Simulation summary

We ran r2SCAN+rVV10 on monoclinic CoPS<sub>3</sub> (cobalt phosphorus trisulfide) in C2/m and found that its atomic volume is 17.4 Å³ per atom.

When rhombohedral BaPbCl in R-3m is calculated with HSE06+D3(BJ), the atomic volume is 33.4 Å³ per atom.

We ran HSE06 hybrid DFT on Na2ZnBr2I2 in P1 and found that its atomic volume is 39.4 Å³ per atom.

We ran TM on rhombohedral BaLa<sub>2</sub>Ir in R-3m and found that its atomic volume is 39.3 Å³ per atom.

We ran DFT (PBEsol) on rhombohedral In<sub>4</sub>Al<sub>3</sub>P<sub>5</sub>As<sub>2</sub> in R3m (under an applied pressure of 2 GPa) and found that its atomic volume is 23.3 Å³ per atom.

When trigonal SiSe<sub>2</sub> (silicon diselenide) in P-3m1 is calculated with HSE06+D3, the atomic volume is 21.6 Å³ per atom. In the lab, SiSe2 (Ibam) shows a volume of 28.28 Å³/atom (diffraction).

When tetragonal Cr<sub>3</sub>Al<sub>4</sub> in I4/mmm is calculated with DFT (PBEsol), the atomic volume is 13.2 Å³ per atom.

We ran CHGNet 0.3.0 (machine-learned potential) on PbV2O6 in P-31m and found that its atomic volume is 13.4 Å³ per atom.

We ran PET-OMat-S (machine-learned potential) on wolframite-type nickel molybdate (under an applied pressure of 5 GPa) and found that its atomic volume is 10.6 Å³ per atom.

We ran r2SCAN+D3(BJ) on orthorhombic CTe<sub>2</sub> (carbon ditelluride) in Cmce (under an applied pressure of 1.5 GPa) and found that its atomic volume is 29.6 Å³ per atom.

We ran PET-MAD-S 1.6+D3(BJ) (machine-learned potential) on ZnWO4 in P2/c (+1% biaxial strain in the (010) plane) and found that its atomic volume is 10.9 Å³ per atom. Measurements on unstrained ZnWO4 (P2/c) find a volume of 11.07 Å³/atom (293 K, diffraction).

When triclinic C<sub>5</sub>H<sub>3</sub>BrN<sub>2</sub>O<sub>2</sub> in P1 (under an applied pressure of 4 GPa) is calculated with optB88-vdW, the atomic volume is 10.0 Å³ per atom.

We ran HISS on Ti6AuIn in Pm-3 (at 1.5 GPa) and found that its atomic volume is 16.8 Å³ per atom.

When orthorhombic NdGeSi in Cmcm is calculated with MACE-MPA-0 (machine-learned potential), the atomic volume is 23.0 Å³ per atom.

When monoclinic Ga<sub>2</sub>Al<sub>6</sub>P<sub>6</sub>BiSb in Cm (under an applied pressure of 0.5 GPa) is calculated with PET-OMAD-S (machine-learned potential), the atomic volume is 22.3 Å³ per atom.

When monoclinic Hf<sub>2</sub>PtGe in P2<sub>1</sub>/m (ε<sub>biax</sub> = +1% in the (001) plane) is calculated with HSE06 hybrid DFT, the atomic volume is 19.2 Å³ per atom.